Computed values

rhombohedral LaRh3 in R-3m, uniaxial [11-20] strain of +1%; PET-OMat-S (machine-learned potential); energy relative to the unstrained cell 0.624 meV/atom; uniaxial stress, positive in tension 1.125 GPa
hexagonal CaAuGe in P-62m; DFT-PBEsol (remark: doubtful); density of states within about 0.2 eV of the Fermi level 0.478 states/eV per atom
lithium niobate-type zinc metagermanate, (0001) biaxial strain, ε = +2%; rigid-ion Morse (force field); energy relative to the unstrained cell 10.78 meV/atom; mean in-plane stress, positive in tension 8.880 GPa
HfTi3O8 in Cmmm; DFT-PBEsol (remark: doubtful); lowest optical phonon at the zone centre (negative if imaginary) -77.17 cm⁻¹
MoReSe4, two-dimensional structure; DFT-r2SCAN; density of states within about 0.2 eV of the Fermi level 0.452 states/eV per atom
orthorhombic gold dioxide in Cmcm, fixed CuO2 cell; PBE+D3(BJ); theoretical band gap 0.0 eV
α-magnesium, under 2 GPa; MEAM (force field); volume 22 Å³/atom; vs expt.: Mg (P63/mmc) at ambient pressure: volume 23.79 Å³/atom (diffraction)
monoclinic InGa3Al2N6 in Cm; HSE06@PBE; theoretical smallest direct gap 3.054 eV
MgZnO2 in R3m; DFT-PBE; mean electron effective mass 0.23 m_e
B20 CoSi in P213, +1% uniaxial strain along [001]; DFT-PBE; lowest optical phonon at the zone centre (negative if imaginary) 184.3 cm⁻¹
trigonal Sc4InBP6 in P3m1; DFT-r2SCAN; theoretical smallest direct gap 0.264 eV
monoclinic Pt4SiGe3 in Pm; PET-OMat-S (machine-learned potential); bulk modulus 149 GPa